DFT results

With PBE+D3(BJ), we obtain for Cs2SnGeI6 (space group P4/m) a calculated smallest direct gap of 0.218 eV. Experiment gives Cs2SnGeI6 (alloy, R3m) a band gap of 1.5 eV (film, optical absorption).

With DFT-PBE, we obtain for Mg₂Cd₂HgS₅ (space group #156) a calculated smallest direct gap of 0.695 eV.

With HSE06+D3(BJ)-ATM, we obtain for Sr₂TiSnO₆ (space group #123) (at 8 GPa) a calculated smallest direct gap of 3.990 eV.

With GFN1-xTB (tight binding), we obtain for PbSi₇C₈ (space group #156) (-2% uniaxial strain along [0001]) a calculated smallest direct gap of 2.398 eV.

With LAK, we obtain for Hg₂GeSe₄ (space group #82) a calculated smallest direct gap of 1.023 eV. In the lab, it shows an optical gap of 1.17 eV (at an unstated temperature, by diffuse reflectance).

With DFT-PBE, we obtain for SiC₄ (space group #160) (+2% biaxial strain in the (0001) plane) a calculated smallest direct gap of 2.883 eV.

Calculations on WMoO₆ (space group #38) (+1% biaxial strain in the (001) plane) with revPBE yield a calculated smallest direct gap of 1.399 eV.

Calculations on LaBiSc₂O₆ (space group #156) with DFT (LDA) yield a calculated smallest direct gap of 1.925 eV.

Calculations on monoclinic LaTaO₄ (space group #14) (+1% uniaxial strain along [010], other dimensions held) with DFT-PBE yield a calculated smallest direct gap of 3.497 eV.

With GW (G0W0@PBEsol), we obtain for chalcopyrite NaPN₂ (-2.4% biaxial strain in the (001) plane) a calculated smallest direct gap of 6.655 eV.

Calculations on HgMgSe2 (space group P3m1) with DFT-PBEsol yield a calculated smallest direct gap of 0.221 eV.

With DFT-PBEsol, we obtain for Sr₃Sn₂O₇ (space group #139) a calculated smallest direct gap of 2.701 eV.

Calculations on ScGaO₃ (space group #161) with GW (G0W0@PBE) yield a calculated smallest direct gap of 5.640 eV.

Calculations on MgZn₂O₃ (space group #156) (+1.5% biaxial strain in the (0001) plane) with HSE06@PBE yield a calculated smallest direct gap of 2.955 eV. In experiments on MgZn2O3 (alloy, P63mc), the band gap is 3.99 eV (film, optical transmission).

With DFT (LDA), we obtain for K₂LiVS₄ (space group #70) a calculated smallest direct gap of 1.326 eV.

Calculations on Li₆NBr₃ (space group #225) (at 12 GPa) with rSCAN yield a calculated smallest direct gap of 2.975 eV.

With DFT-r2SCAN, we obtain for BaSrZr2O6 (space group P4/mmm) a calculated smallest direct gap of 4.102 eV.

Calculations on WMoSe₂Te₂ (space group #8) (+2.4% uniaxial strain along [010]) with rev-vdW-DF2 yield a calculated smallest direct gap of 0.996 eV.

Calculations on BaSrTi₂O₆ (space group #25) with HSEsol yield a calculated smallest direct gap of 3.736 eV. When BaSrTi2O6 (alloy, Pm-3m) is measured, the smallest direct gap is 3.96 eV (film, optical transmittance).

Calculations on CdHgBeTe₃ (space group #156) (-0.75% uniaxial strain along [1-100]) with TPSS yield a calculated smallest direct gap of 0.529 eV.

With PBE0@PBE, we obtain for ZrPtS₄ (space group #10) (-3% biaxial strain in the (100) plane) a calculated smallest direct gap of 2.122 eV.

With WC, we obtain for cubic RbPbBr₃ (space group #221) (on the lattice of CsPbBr3) a calculated smallest direct gap of 1.464 eV.

With HSE06@PBE, we obtain for Rb2LiInCl6 (space group P4/mmm) (on the lattice of Cs2LiInCl6) a calculated smallest direct gap of 2.773 eV.

Calculations on CaPbS₂ (space group #123) (on the lattice of CaPbSe2) with revPBE yield a calculated smallest direct gap of 1.195 eV.